DFT results

Task: estimate the TM result for RbLiWO4 (space group #173).
Answer: formation energy -2.21 eV per atom

Task: estimate the PET-OMat-S (machine-learned potential) result for Sc5Cu4Al (space group #123).
Answer: formation energy -0.31 eV per atom

Task: estimate the PBEsol result for Sr2UNiO6 (space group #225).
Answer: theoretical band gap 0.67 eV

Q: What does PBEsol+DMFT give for Cs2NaTiCl6 (space group #225) (at a pressure of 6 GPa)?
A: The largest lasting moment of a d shell in the paramagnet is 0.985 μB and the largest instantaneous moment of a d shell is 1.395 μB.

Q: What does r2SCAN give for SrLa2SnO6 (space group #146) (R3 configuration, 71% heteroatomic pairs) (remark: doubtful: a label or description may not fit the structure that was computed)?
A: The volume is 15.8 Å³ per atom.

Task: estimate the SCAN result for Nb6CoPt (space group #200) (remark: doubtful: it includes the strain energy of another functional's geometry).
Answer: formation energy -0.30 eV per atom

Task: estimate the HISS result for KLiMnCl6 (space group #149) (remark: doubtful).
Answer: electron effective mass 5.61 electron masses

Q: What does HSE06+D3(BJ) give for C8H20AsLiO4 (space group #15) (at a pressure of 12 GPa)?
A: The magnetic moment is 0.06 μB per atom.

Q: What does HSE06 give for YIn2AlSb4 (space group I4/mmm)?
A: The theoretical band gap is 0.00 eV.

Q: What does vdW-DF2 give for In2Sb7 (space group #162) (remark: doubtful)?
A: The density of states within about 0.2 eV of the Fermi level is 0.443 states/eV per atom.

Q: What does HSE06 give for CoCu3Al6 (space group P3m1)?
A: The volume is 14.3 Å³ per atom.

Q: What does PBEsol give for Zr4TiTaN6 (space group #38) (ε_biax = +2% in the (100) plane)?
A: The volume is 11.5 Å³ per atom.

Q: What does PBEsol give for Li2YScSe4 (space group #10)?
A: The transverse speed of sound in a polycrystal is 2.611 km/s and the elastic Debye temperature is 311.9 K.

Task: estimate the r2SCAN result for Mo5Ni4 (space group #139).
Answer: density of states within about 0.2 eV of the Fermi level 0.870 states/eV per atom

Task: estimate the HSE06+D3(BJ) result for SnPt2S2Se4 (space group #156).
Answer: theoretical band gap 0.00 eV

Q: What does TM give for Ba2LaBiO6 (space group #148)?
A: The formation energy is -2.53 eV per atom.

Q: What does PET-OMat-S (machine-learned potential) give for Ta2Pt (space group #140)?
A: The bulk modulus is 229 GPa.

Q: What does r2SCAN+rVV10 give for Ti4NiAg (space group #123) (ε_biax = -2% in the (110) plane)?
A: The density of states within about 0.2 eV of the Fermi level is 0.607 states/eV per atom, the energy relative to the unstrained cell is 6.577 meV/atom and the mean in-plane stress, positive in tension is -3.751 GPa.

Q: What does HSE06 give for Rb2MgH4 (space group #139) (cell parameters taken from Cs2MgH4)?
A: The elastic constant C33 is 2.95 GPa, the elastic constant C44 is 9.68 GPa, the Poisson's ratio (Hill average) is 0.018, the longitudinal speed of sound in a polycrystal is 2.691 km/s, the transverse speed of sound in a polycrystal is 1.885 km/s and the elastic Debye temperature is 225.3 K.

Q: What does PET-MAD-S 1.6 (machine-learned potential) give for Pd7Au (space group #225)?
A: The volume is 15.3 Å³ per atom.

Q: What does r2SCAN give for Y2CN2O2 (space group #194)?
A: The lattice constant a is 3.706 Å, the lattice constant c is 16.38 Å, the density is 4.258 g/cm³ and the mean distance to the nearest neighbour is 1.798 Å.

Q: What does PBEsol+D3(BJ) give for Cu3PSe4 (space group Pmn21)?
A: The theoretical smallest direct gap is 0.170 eV.
In experiments on it, the band gap is 1.35 eV (optical band gap).

Q: What does PBEsol give for BeAg2PbS4 (space group #121)?
A: The elastic constant C33 is 89.50 GPa, the elastic constant C44 is 26.04 GPa, the Poisson's ratio (Hill average) is 0.380, the longitudinal speed of sound in a polycrystal is 4.022 km/s, the transverse speed of sound in a polycrystal is 1.770 km/s and the elastic Debye temperature is 214.8 K.

Q: What does r2SCAN give for ordered TaPtAl0.5In0.5 (space group #115)?
A: The theoretical smallest direct gap is 0.972 eV.